Simulation summary

According to r²SCAN+rVV10, Nb2SrKO6 in P4/mmm, no. 123 has a B0 of 199 GPa.
According to r²SCAN+rVV10, AgCuHgSiS4 in I-4 has a B0 of 74 GPa.
According to r2SCAN, GaLaOS2 in Pbcm, no. 57 has a B0 of 85 GPa.
Experimentally, ScO(OH) (Pnma) has a bulk modulus of 101 GPa (powder, in situ X-ray diffraction to 4.12 GPa). At the r2SCAN level, α-ScO(OH) in Pnma shows a B0 of 107 GPa.
At the r2SCAN level, MgCuCsS2 in I-4m2, no. 119 shows a B0 of 36 GPa.
According to r2SCAN, MnSc4S7 in Cm has a B0 of 86 GPa.
At the r2SCAN level, BaZn2(BO3)2 in P212121 shows a B0 of 77 GPa.
According to r2SCAN, Pt2Sm2O7 pyrochlore has a B0 of 207 GPa.
According to r²SCAN+U, Cr2YSbO8 in P21, no. 4 has a B0 of 86 GPa.
According to r2SCAN, VCu3Se4 in P-43m, no. 215 has a B0 of 40 GPa.
According to r²SCAN+U, MnMg3O4 in Cmmm, no. 65 has a B0 of 165 GPa.
At the r²SCAN+U+rVV10 level, Ti2Sc2O7 in C2/m, no. 12 shows a B0 of 146 GPa.